First-principles data

Formula  Symmetry  System  Method  Remark  Result  measured
orthorhombic TaWCN  Pmm2  -  DFT (PBEsol)  -  V/N 10.5 Å³ per atom  -
vacancy-ordered double perovskite potassium hexabromoselenate  -  -  HSEsol  -  calculated min. direct gap 2.894 eV  -
GeBi$_{2}$SeTe$_{3}$  -  freestanding sheet  rVV10  -  calculated VBM–CBM gap 0.57 eV  -
trigonal ordered Cd$_{0.5}$Hg$_{0.5}$Te  P3m1  -  PBEsol+D3  -  calculated VBM–CBM gap 0.34 eV  -
Au2BrI  Amm2  -2% biaxial strain in the (010) plane  PBE+D3(BJ)  -  longest I–X distance (X = first-shell neighbor) 2.656 angstrom; lattice strain perpendicular to the (010) planes 0.685 %  -
Sn3SiO8  P2/m  at 10 GPa  DFT (r2SCAN)  -  direction-averaged hole mass m$_{h}$ (harmonic mean) 1.564 m_0  -
sphalerite zinc selenide  -  (001)-plane biaxial strain: +3.6%, cell clamped out of plane  DFT (PBEsol)  without LO-TO splitting  highest optical phonon frequency at Γ 184 cm-1  unstrained ZnSe (zinc blende, F-43m): highest zone-centre phonon = 205 cm⁻¹ (powder, 300 K, Raman scattering)
orthorhombic Sn$_{2}$PO$_{4}$Cl  Ama2  -1.6% (001) biaxial strain  DFT (PBEsol)  -  conduction-band effective mass 0.38 m_0  -
trigonal InGa$_{2}$BAs$_{4}$  P3m1  -  DFT-LDA  -  density of states N(E) averaged over approximately E$_{F}$ ± 0.2 eV 0.075 states/eV per atom  -
monoclinic ordered In$_{0.25}$Al$_{0.75}$P$_{0.25}$As$_{0.75}$  Pm  ε_[001] = -1.6%, uniaxial  SCAN  -  calculated VBM–CBM gap 1.45 eV  -
trigonal Li$_{2}$Ag$_{4}$O$_{3}$ (lithium silver oxide)  P-3m1  -  DFT-LDA  -  V/N 11.9 Å³ per atom  -
orthorhombic ordered NaTa$_{0.5}$Nb$_{0.5}$O$_{3}$  Pmm2  under 12 GPa  LAK  doubtful  conduction-band effective mass 0.47 m_0  -
hexagonal Li$_{7}$Mg intermetallic  P-6m2  +2.4% (0001) biaxial strain  DFT-LDA  doubtful: the k-mesh, or the interpolation on it, may be too coarse  strain energy E$_{s}$ 2.165 meV atom⁻¹; average in-plane normal stress (+ tensile, − compressive) 0.851 GPa  -
orthorhombic MoW$_{2}$O$_{9}$ (molybdenum tungsten oxide)  Cmmm  ε_[001] = -1.5%, uniaxial  revPBE  -  calculated VBM–CBM gap 0.22 eV  -
hexagonal MoReTe$_{4}$ (molybdenum rhenium telluride)  P-6m2  -  DFT-LDA  -  density of states N(E) averaged over approximately E$_{F}$ ± 0.2 eV 0.655 states/eV per atom; largest on-site spin moment 0.001 Bohr magnetons  -
MnPdCo2Ni4  Pmm2  -  PET-OMat-S (machine-learned potential)  -  lowest ω$_{opt}$(Γ) (< 0 if imaginary) 128.7 cm-1  -